Q: What does PBEsol give for a neutral O interstitial in L12 Fe3Ni (Pm-3m) (32-atom cell)?
A: The maximum change in position of a host atom is 0.142 Å.

Q: What does PBE give for the neutral V_S defect in ordered BeSe0.75S0.25 (P-43m) (64-atom cell, from the pure elements)?
A: The formation energy E_f is 5.2 eV.

Task: estimate the optB88-vdW result for Pt substituting for Pd in Pd (Fm-3m) (1 in 27) (remark: doubtful).
Answer: density of states within about 0.4 eV of the Fermi energy 1.558 states/eV per atom

Measurements on CdCl2 (R-3m) find a band gap of 6.4 eV (single crystal, near-normal-incidence reflectance).
Task: estimate the PBEsol+D3(BJ) result for CdCl2 (R-3m).
Answer: theoretical E_gap 3.3 eV

Q: What does r²SCAN give for AgPS3 (C2/m)?
A: The formation enthalpy is -0.3 eV atom⁻¹.

Q: What does PW91 give for the As_P defect in zinc-blende AlP (1 in 16)?
A: The energy of substitution is 0.4 eV.

Task: estimate the RPBE result for a (001) slab of GaAu (about 13 Å thick, with Zn for the outermost Ga).
Answer: density of states within about 0.2 eV of the Fermi energy 0.288 states/eV per atom

Task: estimate the PBEsol result for the Al_Co defect in Ni2CoS4 (Fddd) (1 in 4).
Answer: cell parameter a 9.334 Å, unit-cell edge length b 9.334 Å, unit-cell edge length c 9.346 Å, doped-site bond distance d_avg, averaged over the 4 nearest neighbours 2.244 Å and relative variation of the volume per atom 3.182 %

Experiment gives bulk Sb2S3 (orthorhombic stibnite, Pnma) a band gap of 1.7 eV (single crystal, optical absorption).
Q: What does HSE06@PBE give for a two-dimensional crystal of Sb2S3 (R-3m) (2 layers)?
A: The theoretical E_gap is 0.9 eV.

Task: estimate the MACE-MPA-0 (machine-learned potential) result for W3TaGe4Si4 (Cm).
Answer: volume per atom 15 Å³ per atom

Experiment gives TiO2 (phase not stated) a band gap of 3.04 eV.
Task: estimate the PBE0 result for TiO2 (P3_221).
Answer: theoretical E_gap 5.7 eV

Task: estimate the PBEsol result for a neutral As vacancy in chalcopyrite MgSiAs2 (I-42d) (32-atom cell) (remark: doubtful).
Answer: total magnetic moment per cell 0.390 μ_B and maximum local spin moment 0.029 μ_B

Task: estimate the PBE result for the B_C defect (site 4 of 4) in Si2C3 (I-4m2) (16.7% B) (remark: doubtful).
Answer: total magnetic moment per cell 0.115 μ_B and maximum local spin moment 0.042 μ_B

Task: estimate the PBEsol result for the (001) surface of ScBN2 (C2/m) (4.9 Å film).
Answer: density of states within about 0.2 eV of the Fermi energy 0.148 states/eV per atom

Q: What does RPBE give for the (100) surface of SnSi2Ge3 (I-4m2) (8.1 Å film, hydrogen-capped) (remark: doubtful: it includes the strain energy of another functional's geometry)?
A: The γ (relative to bulk and molecular H2) is 0.143 J/m^2.

Q: What does r²SCAN give for zinc-blende Si0.5Ge0.5 (F-43m)?
A: The K0 is 84 GPa.

Task: estimate the PET-OMat-S (machine-learned potential) result for the (11-20) surface of Si2CGe (R3m) (5.3 Å film).
Answer: E_surf 1.2 J/m^2

Task: estimate the PBE+D3(BJ) result for a two-dimensional crystal of ReMoNbS6 (Cm) (3 layers).
Answer: harmonic mean of the directional hole effective masses 0.923 m0

Task: estimate the PBE result for the Sc_Y defect (site 1 of 2) in ZrHfY4O10 (Amm2) (1 in 8).
Answer: cell parameter a 10.88 Å, unit-cell edge length b 4.095 Å, unit-cell edge length c 11.15 Å, doped-site bond distance d_avg, averaged over the 6 nearest neighbours 2.193 Å and relative variation of the volume per atom -1.584 %

Q: What does GFN1-xTB (tight binding) give for the neutral V_Si defect (site 5 of 7) in Si7C (C2/m) (32-atom cell)?
A: The density of states within about 0.4 eV of the Fermi energy is 0.238 states/eV per atom.

Q: What does HSE06 give for Sn6Hf2PS15 (C2/m) (middle pair)?
A: The theoretical largest energy gap near the Fermi level is 0.984 eV, the theoretical occupied-unoccupied gap is 0.984 eV, the total magnetic moment per cell is 2 μ_B and the maximum local spin moment is 0.307 μ_B.

Task: estimate the PET-OMAD-S (machine-learned potential) result for antiperovskite Sc3InC (Pm-3m).
Answer: volume per atom 18 Å³ per atom

Task: estimate the r²SCAN result for the (11-20) surface of ordered In0.5Ga0.5As (P3m1) (6.3 Å film) (remark: doubtful: it includes the strain energy of another functional's geometry).
Answer: E_surf 0.6 J/m^2

Task: estimate the LAK result for the neutral N_i defect in AlN (under -0.5% of biaxial strain in the (0001) plane, 36-atom cell).
Answer: total magnetic moment per cell 1 μ_B and maximum local spin moment 0.461 μ_B

Task: estimate the HSE06@PBE result for the (100) surface of ordered Ge0.5Si0.5O2 (Pmn2_1) (5.6 Å film).
Answer: theoretical E_gap 4.7 eV

As measured, MgTe (P63mc) has a band gap of 3.49 eV (β, wurtzite, direct).
Q: What does HSE06@PBE give for wurtzite MgTe (P63mc)?
A: The theoretical lowest direct bandgap is 3.276 eV.

As measured, LaI2 (I4/mmm) has a band gap of 0 eV (metallic, no gap).
Q: What does revPBE give for LaI2 (I4/mmm)?
A: The theoretical E_gap is 0.0 eV.

Q: What does HSE06@PBE give for a two-dimensional crystal of ordered InTe0.5Se0.5 (R3m) (1 layer)?
A: The theoretical E_gap is 1.7 eV.

Task: estimate the MACE-MPA-0+D3(BJ) (machine-learned potential) result for BiSbSeTe2 (C2/m) (remark: without LO-TO splitting).
Answer: maximum zone-center phonon frequency (no LO-TO splitting) 174 cm^-1

Task: estimate the PBEsol result for the (110) surface of FeCoNi2 (Pmmm) (8.0 Å film).
Answer: average distance from each atom to its closest neighbor 2.407 Å, geometric slab thickness excluding atomic radii 6.023 Å and shortest interatomic contact 2.375 Å

Q: What does PBE give for the (11-20) surface of CaKCO3F (P-6m2) (5.2 Å film)?
A: The electron affinity χ is 1.7 eV.

Q: What does PBE+D3 give for a two-dimensional crystal of GaInSSe (R3m) (4 layers) (remark: doubtful)?
A: The IP is 4.5 eV.